Crystal  Symmetry  Case  Theory  Remark  Result  measured
mitrofanovite Pt3Te4  R-3m  +1% biaxial strain in the (0001) plane  PBE+D3(BJ)  -  electronic DOS in a window of about ±0.2 eV centered on the Fermi energy 0.330 states/eV per atom; strain-induced change in total energy 2.428 meV atom⁻¹; mean in-plane stress σ∥ (positive = tensile) 1.697 GPa  -
CuNi4La  P-6m2  +1.5% uniaxial strain along [0001]  PBE  -  electronic DOS in a window of about ±0.2 eV centered on the Fermi energy 1.001 states/eV per atom; maximum local spin moment 0.000 Bohr magnetons; spin polarization P close to the Fermi level -28.41 %  -
HgTe  P63/mmc  -  WC  doubtful  electronic DOS in a window of about ±0.2 eV centered on the Fermi energy 0.225 states/eV per atom  -
ordered TiNiGe0.5Si1.5  Pm  +1% uniaxial strain along [100]  PBE  -  electronic DOS in a window of about ±0.2 eV centered on the Fermi energy 0.624 states/eV per atom; strain-induced change in total energy 0.620 meV atom⁻¹; uniaxial stress (tension positive) 1.636 GPa  -
NiCoRu  I4mm  -  r2SCAN  -  electronic DOS in a window of about ±0.2 eV centered on the Fermi energy 1.096 states/eV per atom; average Fermi velocity 3.461 10⁵ m/s; spin polarization P close to the Fermi level -13.92 %; maximum local spin moment 1.805 Bohr magnetons  -
MnS  P63/mmc  -3.6% uniaxial strain along [0001]  WC  doubtful  electronic DOS in a window of about ±0.2 eV centered on the Fermi energy 0.128 states/eV per atom  -
rock-salt YSb  -  at 6 GPa  PBE+SOC  -  electronic DOS in a window of about ±0.2 eV centered on the Fermi energy 0.157 states/eV per atom; average Fermi velocity 7.651 10⁵ m/s  -
ZrHf2CN2  P-3m1  +3% uniaxial strain along [0001]  LDA  -  electronic DOS in a window of about ±0.2 eV centered on the Fermi energy 0.267 states/eV per atom  -
δ-SbNi3  -  -  LDA  -  electronic DOS in a window of about ±0.2 eV centered on the Fermi energy 0.718 states/eV per atom  -
Sn2C3  R3m  -  PBEsol  -  electronic DOS in a window of about ±0.2 eV centered on the Fermi energy 0.153 states/eV per atom  -
CuScAsCl  R3m  -  LDA  -  electronic DOS in a window of about ±0.2 eV centered on the Fermi energy 0.880 states/eV per atom; average Fermi velocity 2.687 10⁵ m/s  -
MoWTaP3  Amm2  -  r2SCAN  -  electronic DOS in a window of about ±0.2 eV centered on the Fermi energy 0.419 states/eV per atom  -
CuCaP  P63/mmc  -1.5% uniaxial strain along [0001]  LDA  -  electronic DOS in a window of about ±0.2 eV centered on the Fermi energy 0.144 states/eV per atom  -
IrLaGe3  I4mm  on the lattice of LaFeGe3  PBEsol  -  electronic DOS in a window of about ±0.2 eV centered on the Fermi energy 0.285 states/eV per atom; intraband plasma frequency ωp (isotropic average) 4.011 eV; in-plane Drude plasma frequency 3.872 eV; ħω_p,c 4.275 eV; bulk resistivity × MFP, directional mean 19.49 10⁻¹⁶ Ω m²; (ρλ)_ab 21.55 10⁻¹⁶ Ω m²  -
Ni2ThSi2  I4/mmm  -  r2SCAN  -  electronic DOS in a window of about ±0.2 eV centered on the Fermi energy 0.535 states/eV per atom  -
NbAlCr2Se6  R3  +0.75% biaxial strain in the (0001) plane  r2SCAN  -  electronic DOS in a window of about ±0.2 eV centered on the Fermi energy 0.249 states/eV per atom; spin polarization P close to the Fermi level -96.35 %; maximum local spin moment 2.913 Bohr magnetons  -
BiHg2Br  R-3m  at 2 GPa  r2SCAN  -  electronic DOS in a window of about ±0.2 eV centered on the Fermi energy 0.410 states/eV per atom; average Fermi velocity 6.549 10⁵ m/s  -
Rh3MnB2C2  P-6m2  +2.4% uniaxial strain along [0001]  PW91  -  electronic DOS in a window of about ±0.2 eV centered on the Fermi energy 0.289 states/eV per atom  -
AlRu2Mo  Fm-3m  -  PBEsol  -  electronic DOS in a window of about ±0.2 eV centered on the Fermi energy 0.903 states/eV per atom; average Fermi velocity 2.510 10⁵ m/s  -
MnCuAs  Pmm2  +1% biaxial strain in the (001) plane, other dimensions held  PBEsol  -  electronic DOS in a window of about ±0.2 eV centered on the Fermi energy 0.604 states/eV per atom; spin polarization P close to the Fermi level 12.06 %; maximum local spin moment 3.315 Bohr magnetons; strain-induced change in total energy 1.477 meV atom⁻¹; mean in-plane stress σ∥ (positive = tensile) 2.129 GPa  MnCuAs (Pnma): ordered moment 4.3 μB (for Mn, give or take 0.2, at 6 K, by neutron diffraction, on a single crystal of Cu₀.₉₈Mn₀.₉₆As)
Cu2NF  P-4m2  -1.6% biaxial strain in the (001) plane  PBEsol+D3  -  electronic DOS in a window of about ±0.2 eV centered on the Fermi energy 0.327 states/eV per atom; average Fermi velocity 3.471 10⁵ m/s  -
ordered Hf0.5Zr0.5WMo  Imm2  +2.25% biaxial strain in the (001) plane, other dimensions held  SCAN  -  electronic DOS in a window of about ±0.2 eV centered on the Fermi energy 0.479 states/eV per atom  -
Cu5Gd  P6/mmm  -  WC  -  electronic DOS in a window of about ±0.2 eV centered on the Fermi energy 0.590 states/eV per atom; spin polarization P close to the Fermi level 2.32 %  -
ZnNiN2Cl2  Amm2  -  r2SCAN  -  electronic DOS in a window of about ±0.2 eV centered on the Fermi energy 0.397 states/eV per atom  -
MnCoFe2  P2/m  -  LDA  -  electronic DOS in a window of about ±0.2 eV centered on the Fermi energy 1.558 states/eV per atom; average Fermi velocity 2.097 10⁵ m/s; spin polarization P close to the Fermi level 5.39 %; maximum local spin moment 2.029 Bohr magnetons  -
Si2CGe  R3m  +1% biaxial strain in the (0001) plane  LDA  -  electronic DOS in a window of about ±0.2 eV centered on the Fermi energy 0.196 states/eV per atom  -
ordered ZrSi0.75Ge0.25  P2/m  -  TPSS  -  electronic DOS in a window of about ±0.2 eV centered on the Fermi energy 0.417 states/eV per atom  -
NiPtGeSi  P21/m  -2.25% biaxial strain in the (100) plane, other dimensions held  PBEsol  -  electronic DOS in a window of about ±0.2 eV centered on the Fermi energy 0.321 states/eV per atom  -
PbSn4Ge3  Pm  +2.25% shear strain between [010] and [001]  PBE  -  electronic DOS in a window of about ±0.2 eV centered on the Fermi energy 0.106 states/eV per atom  -
B2 TiRh  Pm-3m  -  PBEsol  -  electronic DOS in a window of about ±0.2 eV centered on the Fermi energy 1.381 states/eV per atom; average Fermi velocity 3.503 10⁵ m/s  -
T′-Pr2CuO4  I4/mmm  -  PBE  -  electronic DOS in a window of about ±0.2 eV centered on the Fermi energy 1.745 states/eV per atom; spin polarization P close to the Fermi level 95.59 %; maximum local spin moment 1.714 Bohr magnetons  ordered moment 0.4 μB (for Cu, neutron scattering)
SbFeO3  R3c  no spin  LDA  -  electronic DOS in a window of about ±0.2 eV centered on the Fermi energy 0.800 states/eV per atom; energy relative to the ferromagnetically initialized state -28.69 meV per Fe atom  -